* Ta7NbC8 (P2/m), B substituting for C (site 4 of 4), 1 in 16: r2SCAN+SOC near-Fermi-level density of states (DOS, window half-width ≈ 0.4 eV) 0.305 states/eV per atom
* intermetallic Zr6GaBi (Pm-3), substitutional mercury impurity at the gallium site, substitution level 1/4: GAM near-Fermi-level density of states (DOS, window half-width ≈ 0.4 eV) 1.217 states/eV per atom
* tantalum niobium molybdenum carbide (TaNb2MoC2) (P3m1), substitutional tin impurity at the tantalum site, substitution level 1/4: HSEsol near-Fermi-level density of states (DOS, window half-width ≈ 0.4 eV) 0.260 states/eV per atom
* gold indium germanide (Au8In2Ge) (Immm): r2SCAN near-Fermi-level density of states (DOS, window half-width ≈ 0.4 eV) 0.310 states/eV per atom
* Ta5V3Mo4Os4 (P-43m): PBEsol near-Fermi-level density of states (DOS, window half-width ≈ 0.4 eV) 0.455 states/eV per atom, mixing energy relative to Ta2MoOs and V2MoOs in the Fm-3m structure 41.46 meV atom⁻¹
* intermetallic TiNb2Ru6Al3 (I4/mmm): LDA (VWN) near-Fermi-level density of states (DOS, window half-width ≈ 0.4 eV) 0.498 states/eV per atom
* intermetallic CaNi2Cu4 (I4/mmm), substitutional gold impurity at the nickel site, substitution level 1/8: AM05 near-Fermi-level density of states (DOS, window half-width ≈ 0.4 eV) 0.592 states/eV per atom
* orthorhombic LuFeO3 (Pnma): PBEsol near-Fermi-level density of states (DOS, window half-width ≈ 0.4 eV) 0.673 states/eV per atom, spin polarisation in the vicinity of the Fermi level -52.95 %, max. atomic spin moment ms 2.290 μ_B; vs measured: LuFeO3 (P63cm): ordered moment 2.84 μB (for Fe, 6 K, neutron diffraction)
* RuIn2BiO8 (Cmmm), neutral O vacancy (next to 1 Bi, 1 In and 1 Ru), 24-atom cell: PBEsol near-Fermi-level density of states (DOS, window half-width ≈ 0.4 eV) 0.358 states/eV per atom, spin polarisation in the vicinity of the Fermi level 24.43 %, total magnetic moment per cell 2.629 μ_B, max. atomic spin moment ms 0.868 μ_B
* intermetallic Sc2Ir (Fd-3m), substitutional tungsten impurity at the scandium site (6-fold site), substitution level 1/16: optB86b-vdW near-Fermi-level density of states (DOS, window half-width ≈ 0.4 eV) 0.816 states/eV per atom
* SnGe3PbC5 (R3m): rVV10 near-Fermi-level density of states (DOS, window half-width ≈ 0.4 eV) 0.245 states/eV per atom
* hafnium vanadium molybdenum silicide (HfV2Mo3Si3) (Amm2): r2SCAN near-Fermi-level density of states (DOS, window half-width ≈ 0.4 eV) 0.644 states/eV per atom, mixing energy relative to HfMoSi and VMoSi in the P-62m structure 26.42 meV atom⁻¹
* tantalum tin selenide (TaSnSe2) (P6_3/mmc), neutral tantalum-site vacancy, supercell of 32 atoms: r2SCAN near-Fermi-level density of states (DOS, window half-width ≈ 0.4 eV) 0.412 states/eV per atom
* manganese ruthenium silicide (MnRu7Si4) (Cm), dopants close together: MS-PBEl near-Fermi-level density of states (DOS, window half-width ≈ 0.4 eV) 0.695 states/eV per atom, spin polarisation in the vicinity of the Fermi level -2.02 %, total magnetic moment per cell 5.359 μ_B, max. atomic spin moment ms 2.853 μ_B
* yttrium aluminum carbide (Y5Al3C4) (P4/mbm): LDA near-Fermi-level density of states (DOS, window half-width ≈ 0.4 eV) 0.353 states/eV per atom
* In3GaPSb3 (R3m), Si substituting for P, 1 in 4: mBEEF near-Fermi-level density of states (DOS, window half-width ≈ 0.4 eV) 0.158 states/eV per atom
* Ti5Nb3C2N6 (Pm), neutral niobium-site vacancy (next to 1 C and 5 N), supercell of 32 atoms: r2SCAN+SOC near-Fermi-level density of states (DOS, window half-width ≈ 0.4 eV) 0.356 states/eV per atom
* intermetallic NbIr2Rh (P4/mmm), substitutional zirconium impurity at the niobium site, substitution level 1/8: r2SCAN+SOC near-Fermi-level density of states (DOS, window half-width ≈ 0.4 eV) 0.448 states/eV per atom
* intermetallic Sr3Zn3Ga (P-1), substitutional mercury impurity at the zinc site (next to 2 Zn), substitution level 1/12: r2SCAN+SOC near-Fermi-level density of states (DOS, window half-width ≈ 0.4 eV) 0.620 states/eV per atom
* Fe2CoAl4 (I4/mmm): r2SCAN (remark: doubtful: the average over energy may be far from the value at the Fermi level itself, and can even change the other way) near-Fermi-level density of states (DOS, window half-width ≈ 0.4 eV) 0.694 states/eV per atom
* iridium indium oxide (IrInO4) (I4_1md), neutral iridium on the indium site, supercell of 24 atoms: r2SCAN near-Fermi-level density of states (DOS, window half-width ≈ 0.4 eV) 0.509 states/eV per atom
* Ru2AgCu3 (Pm): HSEsol near-Fermi-level density of states (DOS, window half-width ≈ 0.4 eV) 0.617 states/eV per atom
* intermetallic Ag12In6Sn (R-3): SOGGA near-Fermi-level density of states (DOS, window half-width ≈ 0.4 eV) 0.328 states/eV per atom
* intermetallic MgHfBi (Fmmm): WC near-Fermi-level density of states (DOS, window half-width ≈ 0.4 eV) 0.457 states/eV per atom